| Compound | Symmetry | Case | expt. | Theory | Remark | Result |
|---|---|---|---|---|---|---|
| MgZnTe2 | P-4m2 | +3% biaxial strain in the (001) plane | - | PBEsol | without LO-TO splitting | highest-frequency Γ mode without LO–TO splitting 260 cm-1 |
| tin platinum sulfide SnPtS4 | P-3m1 | - | - | PET-OMAD-S+D3(BJ) (machine-learned potential) | doubtful: it relaxed to a cell whose proportions differ from the given one's by over 8% | enthalpy of formation -0.56 eV per atom |
| intermetallic Mo2RhPt | Pmm2 | - | - | PBEsol | doubtful | Fermi-surface average of v_F 4.186 10⁵ m/s |
| zirconium monosilicide | Cmmm | - | ZrSi (Cmcm): volume 17.49 Å³/atom (diffraction) | LDA | - | atomic volume 17.2 Å³ per atom |
| Mg4GeSiO8 | P3m1 | - | - | LDA | - | calculated energy band gap 3.92 eV |
| KTlH4N2 | Pm | - | - | LDA | - | directionally averaged hole effective mass (harmonic mean) 0.533 m_0 |
| Ti2HfCN2 | Immm | -0.8% (100) biaxial strain | - | PBEsol | - | calculated energy band gap 0.00 eV |
| InGa3Se2S2 | P3m1 | +1.2% (10-10) biaxial strain | - | HSE06@PBE | - | calculated direct band gap 1.460 eV |